Calculated properties

Compound & Space group & Method & Result & experimental value \\
\hline
hexagonal Zr$_{5}$Pb$_{3}$ & P6$_{3}$/mcm & r²SCAN & volume per atom 23.6 Å3/atom & volume 23.04 Å³/atom (diffraction) \\
HfIrSn & P-62c & r²SCAN & shear modulus of elasticity 81 GPa; Young's modulus of elasticity 210 GPa & - \\
monoclinic Cu$_{5}$Ta$_{3}$O$_{10}$ & C2/m & r²SCAN+U & formation enthalpy -1.97 eV atom⁻¹ & - \\
GdFeNiCu & R3m & r²SCAN & shear modulus of elasticity 48 GPa; Young's modulus of elasticity 126 GPa & - \\